Computed values

Sr23Zr4TiO32 (Cmmm) / r2SCAN meta-GGA / mean atomic volume: 17.1 Å³ per atom
La3MgBi5 (P63/mcm) / r2SCAN meta-GGA / crystallographic density Dx: 8.90 g cm⁻³ / E_hull (compound itself excluded from the hull): 65 meV atom⁻¹ / cohesive energy per atom: 3.64 eV atom⁻¹ / density of states at the Fermi energy: 0.59 per eV per atom
CdGaON (Pca21), Zn-for-Ga substitution / the study of a defect (r2SCAN, against HSE06's band edges, with one trapped carrier's self-interaction removed) / defect formation energy at mid-gap under the most favorable growth conditions: 2.64 eV
Sc4Sb3Te (Cmmm), (201) face / r2SCAN meta-GGA / electron work function: 3.83 eV
scandium tantalate (C2/c) / r2SCAN meta-GGA (remark: without LO-TO splitting) / ω_max(Γ): 817 cm⁻¹
MgBeSi2P4 (I-4), (110) face / HSE06, as a correction to r2SCAN+rVV10 (remark: from the mean of two faces 0.8 eV apart) / ionization potential from the HSE06 hybrid functional: 5.95 eV / E_vac − E_CBM (HSE06, most stable face): 3.99 eV
Hf2C (Fd-3m), spin polarization neglected / r2SCAN meta-GGA / modulus of elasticity in shear: 79.1 GPa / Young modulus: 202 GPa
SbTeSe3 (P21/m) / optB86b-vdW / formation energy from the elements: -0.04 eV atom⁻¹
V7O13 (P-1) / r2SCAN+U+rVV10 / modulus of elasticity in shear: 100 GPa / Young modulus: 260 GPa
Sb2OS2 (P-1), (10-1) surface / r2SCAN+rVV10 / IP: 5.50 eV
MgSb2O6 (P42/mnm), gap: G0W0, wavelength: 589, thickness: 500 / G0W0@r2SCAN / theoretical Eg (G0W0, target gap for shifting the spectrum): 3.87 eV [observed: optical gap = 4.05 eV (the middle of three measurements from 3.86 to 4.3 eV, at an unstated temperature)]
W5InB18 (P3m1) / r2SCAN meta-GGA / modulus of elasticity in shear: 177 GPa / Young modulus: 425 GPa
gamma-Zn3(PO4)2 (P21/c) / r2SCAN+rVV10 / mean atomic volume: 12.1 Å³ per atom [observed: Zn3(PO4)2 (C2/c): volume = 12.80 Å³/atom (diffraction)]
potassium chromium disulfide (R-3m) / r2SCAN+rVV10 / formation energy from the elements: -1.28 eV atom⁻¹
Ca6PtAg5 (Cmmm) / r2SCAN meta-GGA / compression modulus: 44 GPa
Ti2Sn3O10 (Cmm2), Sc-for-Ti substitution / r2SCAN, against HSE06's band edges / acceptor level above the VBM: 0.59 eV / deepest defect level measured from the nearest band edge: 0.59 eV
LaIrIn4 (Pmma) / r2SCAN meta-GGA / mean atomic volume: 23.6 Å³ per atom
Sn4SbSe7 (Cm), (001) face / RPBE (remark: relaxed again to a c axis 22% longer than its try's) / RPBE Ead(CO): -0.03 eV / RPBE Ead(COOH): 0.21 eV / RPBE adsorption energy difference (CO minus COOH): -0.24 eV
MgTiNi (P4/nmm), (001) face / r2SCAN meta-GGA (remark: on (001), next to Mg and Ni) / E_ads(dissociated H2, adjacent fragments, r2SCAN): -0.43 eV
ZnBe2Se3 (Cc), N-for-Se substitution / the study of a defect (r2SCAN, against HSE06's band edges) / defect formation energy at mid-gap under the most favorable growth conditions: 1.33 eV
YNi2Ge3 (I4/mmm), compare: mixture / RPBE / V_RPBE: 17.22 Å³ per atom / RPBE formation energy: -0.547 eV atom⁻¹
Ce2SeS (P4/mmm) / r2SCAN meta-GGA / mean atomic volume: 26.0 Å³ per atom
Y3C2 (P-3m1) / r2SCAN meta-GGA / modulus of elasticity in shear: 29 GPa / Young modulus: 74 GPa
fergusonite YNbO4 (C2/c) / r2SCAN+rVV10 / formation energy from the elements: -3.52 eV atom⁻¹